Task: estimate the HSE06 result for NaAlSiO$_4$ (C2, no. 5).
Answer: volume 13.5 Å^3/atom
In experiments on NaAlSiO4 (P32), the volume is 13.44 Å³/atom (300 K, diffraction).

Q: What does PET-MAD-S 1.6 (machine-learned potential) give for TaPd (P4/nmm, no. 129) (under biaxial strain of +1.5% in the (001) plane)?
A: The volume is 16.6 Å^3/atom.

Q: What does GFN1-xTB (tight binding) give for Si$_7$Ge$_2$Sn$_5$ (R3m, no. 160) (at 3 gigapascals)?
A: The volume is 24.9 Å^3/atom.

Task: estimate the r2SCAN result for V$_6$Cr$_5$In (Immm, no. 71).
Answer: volume 13.0 Å^3/atom

Q: What does PBEsol give for tungsten hemiboride (I4/mcm, no. 140) (under uniaxial strain of -0.75% in the [001] direction)?
A: The volume is 12.1 Å^3/atom.
As measured, unstrained W2B (I4/mcm) has a volume of 12.26 Å³/atom (diffraction).

Q: What does GFN1-xTB (tight binding) give for Ge$_4$Si$_3$C (R3m, no. 160) (under biaxial strain of +3% in the (11$\bar{2}$0) plane)?
A: The volume is 21.2 Å^3/atom.

Q: What does PBEsol give for BaSrBi4O12 (C2/m) (+1.6% biaxial strain in the (001) plane)?
A: The volume is 16.9 Å^3/atom.

Task: estimate the r2SCAN result for Ni2In (Pnma) (+1% uniaxial strain along [001]).
Answer: volume 13.6 Å^3/atom
As measured, unstrained Ni2In (P63/mmc) has a volume of 12.97 Å³/atom (diffraction).